Calculated properties

PBEsol run on thortveitite-type indium germanate in C2/m, No. 12 finished: unit-cell parameter a = 6.658 angstrom, b-axis lattice constant = 8.869 angstrom, c-axis lattice parameter = 4.961 angstrom, mass density = 5.645 g/cm^3, β (conventional cell) = 102.1 deg; vs observed: a = 6.647, b = 8.773, c = 4.918 Å (300 K, X-ray diffraction, on the paper's own axes)
HSE06 run on zinc silicate in I-42d, No. 122, pressurized to 2.5 GPa finished: unit-cell parameter a = 7.006 angstrom, c-axis lattice parameter = 6.447 angstrom, mass density = 4.678 g/cm^3, mean nearest-neighbor separation = 1.727 angstrom; vs observed: Zn2SiO4 (I-42d) at ambient pressure: a = 7.007, c = 6.464 Å (diffraction structure refinement); Zn2SiO4 (willemite, R-3) at ambient pressure: density = 4 g/cm³ (specific gravity of mineral)
HSE06+D3 run on ordered GaTe0.5Se0.5 in P63mc, No. 186 finished: unit-cell parameter a = 3.923 angstrom, c-axis lattice parameter = 16.82 angstrom, mass density = 5.128 g/cm^3, mean nearest-neighbor separation = 2.506 angstrom
PBEsol run on Os-Fe-Ga compound Os4FeGa5 in P4/mmm, No. 123, biaxially strained by +1.6% in the (110) plane finished: unit-cell parameter a = 3.006 angstrom, c-axis lattice parameter = 15.06 angstrom, mass density = 14.23 g/cm^3, mean nearest-neighbor separation = 2.571 angstrom, smallest first-neighbour distance of iron = 2.517 angstrom, maximum first-shell Fe–neighbour separation r_max = 2.567 angstrom
r2SCAN run on Al4N2PAs in R3m, No. 160, biaxially strained by +1.2% in the (11-20) plane finished: unit-cell parameter a = 3.512 angstrom, c-axis lattice parameter = 35.63 angstrom, mass density = 3.197 g/cm^3, mean nearest-neighbor separation = 2.044 angstrom, smallest first-neighbour distance of nitrogen = 1.898 angstrom, maximum first-shell N–neighbour separation r_max = 2.119 angstrom
HSE06 run on hafnium titanium nickel silicide (HfTiNi2Si2) in R3m, No. 160 finished: unit-cell parameter a = 3.976 angstrom, c-axis lattice parameter = 19.54 angstrom, mass density = 7.447 g/cm^3, mean nearest-neighbor separation = 2.386 angstrom, smallest first-neighbour distance of titanium = 2.367 angstrom, maximum first-shell Ti–neighbour separation r_max = 2.423 angstrom
r2SCAN run on KH2PO3Se in Cm, No. 8 finished: unit-cell parameter a = 6.539 angstrom, b-axis lattice constant = 6.362 angstrom, c-axis lattice parameter = 6.054 angstrom, mass density = 2.783 g/cm^3, mean nearest-neighbor separation = 1.525 angstrom, β (conventional cell) = 109.4 deg
r2SCAN run on Ba-Pt-Cu compound Ba2PtCu in R3m, No. 160, biaxially strained by -0.75% in the (0001) plane finished: unit-cell parameter a = 4.463 angstrom, c-axis lattice parameter = 25.43 angstrom, mass density = 6.057 g/cm^3, mean nearest-neighbor separation = 2.928 angstrom, smallest first-neighbour distance of platinum = 2.577 angstrom, maximum first-shell Pt–neighbour separation r_max = 2.577 angstrom
r2SCAN run on Fe5GaIn2 in P4/mmm, at 20 GPa finished: unit-cell parameter a = 6.067 angstrom, c-axis lattice parameter = 5.552 angstrom, mass density = 9.402 g/cm^3, mean nearest-neighbor separation = 2.504 angstrom, smallest first-neighbour distance of iron = 2.451 angstrom, maximum first-shell Fe–neighbour separation r_max = 3.034 angstrom
r2SCAN run on SrPbCuO2F2 in Cmcm finished: unit-cell parameter a = 5.618 angstrom, b-axis lattice constant = 13.10 angstrom, c-axis lattice parameter = 5.604 angstrom, mass density = 6.897 g/cm^3, mean nearest-neighbor separation = 2.265 angstrom
PBEsol run on Mn-Au-Mg compound MnAu4Mg3 in I4/mmm, No. 139, biaxially strained by +1.5% in the (001) plane finished: unit-cell parameter a = 4.627 angstrom, c-axis lattice parameter = 12.63 angstrom, mass density = 11.24 g/cm^3, mean nearest-neighbor separation = 2.784 angstrom, smallest first-neighbour distance of gold = 2.777 angstrom, maximum first-shell Au–neighbour separation r_max = 3.272 angstrom
r2SCAN run on Na-Cd-Sn compound Na6CdSn2 in C2/m, No. 12 finished: unit-cell parameter a = 10.25 angstrom, b-axis lattice constant = 5.457 angstrom, c-axis lattice parameter = 9.352 angstrom, mass density = 3.117 g/cm^3, mean nearest-neighbor separation = 3.041 angstrom, β (conventional cell) = 96.64 deg
r2SCAN run on SnSeO in P31, No. 144, biaxially strained by +1% in the (0001) plane finished: unit-cell parameter a = 6.231 angstrom, c-axis lattice parameter = 6.874 angstrom, mass density = 4.605 g/cm^3, mean nearest-neighbor separation = 2.147 angstrom, smallest first-neighbour distance of tin = 1.960 angstrom, maximum first-shell Sn–neighbour separation r_max = 1.977 angstrom
r2SCAN run on RhCu7 in P-6m2, at 10 GPa finished: unit-cell parameter a = 3.990 angstrom, c-axis lattice parameter = 7.131 angstrom, mass density = 9.253 g/cm^3, mean nearest-neighbor separation = 2.313 angstrom, smallest first-neighbour distance of copper = 2.303 angstrom, maximum first-shell Cu–neighbour separation r_max = 2.609 angstrom
r2SCAN run on Sc4Sb3Se in Cmmm, No. 65, biaxially strained by +0.5% in the (001) plane finished: unit-cell parameter a = 8.247 angstrom, b-axis lattice constant = 11.64 angstrom, c-axis lattice parameter = 4.077 angstrom, mass density = 5.297 g/cm^3, mean nearest-neighbor separation = 2.884 angstrom, smallest first-neighbour distance of selenium = 2.866 angstrom
r2SCAN run on Sc-Pd-Al-Ga compound Sc3Pd2Al3Ga in P-6, No. 174 finished: unit-cell parameter a = 6.731 angstrom, c-axis lattice parameter = 4.057 angstrom, mass density = 5.199 g/cm^3, mean nearest-neighbor separation = 2.667 angstrom